Computed values

1. orthorhombic YOsIr (Imma), (121) surface plane: DFT (r2SCAN) surface formation energy 2.22 J/m²
2. orthorhombic Ti2Nb2N5 (Cmcm): a learned potential, on slabs that it relaxed and DFT didn't weighted surface energy ⟨γ⟩ from the Wulff construction (slabs optimised with an ML potential, not with DFT) 1.53 J/m², fractional contribution of the dominant facet family to the Wulff surface area, using MLFF-relaxed rather than DFT-relaxed slabs 38 %, equilibrium morphology flatness from MLFF-optimised slabs without DFT re-optimisation 1.22, Wulff shape elongation (MLIP-relaxed slabs, no DFT relaxation) 1.1, ECS sphericity from MLFF-relaxed slabs without DFT relaxation 0.81
3. TcSi22O44(PO4) (C2): DFT (r2SCAN) (remark: the magnetic order is undecided) maximum atomic magnetic moment μ_max 2.15 μB, net magnetization 0.05 T, E(lowest non-FM order) − E(FM) 0.0 meV per magnetic atom
4. monoclinic BaCa2B12O21 (Pm): DFT (r2SCAN) net magnetic moment μ 0.00 μB/atom
5. orthorhombic NiO(OH)2 (P212121): r²SCAN+U modulus of rigidity 27 GPa, elastic modulus (E) 70 GPa
6. triclinic SbB7O12 (P-1): hybrid DFT (HSE06) calculated electronic band gap 6.08 eV
7. α-FePO4 (P3121): hybrid DFT (HSE06) net magnetic moment μ 0.00 μB/atom
8. Mo4Ge3Si5 (P4/nmm): DFT (r2SCAN) cell volume per atom 14.0 Å³ per atom
9. hexagonal ZrAgZn (P63/mmc), (11-24) surface plane: DFT (r2SCAN) E_vac − E_F 3.97 eV
10. Ca2Y2Se5 (P-3m1): r²SCAN+rVV10 B_0 37 GPa
11. trigonal Ca2Fe10O17 (P321): r²SCAN+U B_0 157 GPa
12. cubic ordered Sn0.125Ge0.875 (P-43m): r²SCAN+rVV10 ρ_calc 5.41 g/cm3, ΔE vs. competing phases 34 meV/atom, cohesive energy E_c 3.95 eV per atom
13. orthorhombic VCr2B4 (Immm), no spin: DFT (r2SCAN) formation energy per atom -0.56 eV per atom
14. trigonal LiHf2ZrRu2Ir3Al2Si (P3m1): DFT (r2SCAN) modulus of rigidity 107 GPa, elastic modulus (E) 273 GPa
15. hexagonal CaSiF6 (calcium fluorosilicate) (P63/m): a hybrid's calculation of manganese's light (HSE06 ΔSCF on r²SCAN+U's structure, scaled to measurement) emission energy E_em of Mn²⁺ 2.5 eV
16. orthorhombic CsSi27Sb3 (Pmma): DFT (r2SCAN) net magnetic moment μ 0.00 μB/atom
17. BiOSe (I4/mmm), neutral Bi vacancy, Bi-rich: DFT (r2SCAN) E_form 2.56 eV
18. cubic cesium silver antimony bromide: r²SCAN+rVV10 ρ_calc 4.69 g/cm3, ΔE vs. competing phases -4 meV/atom, cohesive energy E_c 2.88 eV per atom
19. triclinic Ca2Zr3O8 (P-1), (201) surface plane: DFT (r2SCAN) (remark: perhaps lowered by a distortion) surface formation energy 0.99 J/m²
20. Ni3Ir2Zn4GeSb (P3m1): DFT (r2SCAN) modulus of rigidity 35 GPa, elastic modulus (E) 97 GPa
21. cubic Mn2Ti3O8 (P4332): hybrid DFT (HSE06) maximum atomic magnetic moment μ_max 4.06 μB, net magnetization 0.00 T, E(lowest non-FM order) − E(FM) -10 meV per magnetic atom
22. monoclinic CsCuSnS3 (P21/m): r²SCAN+rVV10 calculated minimum direct band gap 0.32 eV
23. monoclinic Lu2TiTa2Si4 (P21): DFT (r2SCAN) B_0 151 GPa
24. trigonal Ti2Mo6Al (P-3m1): DFT (r2SCAN) cell volume per atom 15.6 Å³ per atom
25. monoclinic Co4IrPt4 (C2/m): DFT (r2SCAN) cell volume per atom 13.6 Å³ per atom
26. monoclinic Cu2SiSe3 (Cc): r²SCAN+rVV10 cell volume per atom 20.4 Å³ per atom
27. rhombohedral Ba2Pt3Ag6Cd8 (R-3m), (02-21) surface plane: DFT (r2SCAN) surface formation energy 0.77 J/m²
28. HfNb4C3NH (Cm): DFT (r2SCAN) cell volume per atom 11.2 Å³ per atom
29. monoclinic Cs2La3Ga5Si4 (C2/m): r²SCAN+rVV10 formation energy per atom -0.52 eV per atom
30. monoclinic Sr2Pt(OH)2S2 (C2/m): hybrid DFT (HSE06) cell volume per atom 18.1 Å³ per atom
31. tetragonal Nb10ZnAl4 (I4/m): DFT (r2SCAN) net magnetic moment μ 0.26 μB/atom
32. ZrPtSi (F-43m), (111) surface: DFT (r2SCAN) surface formation energy 1.89 J/m²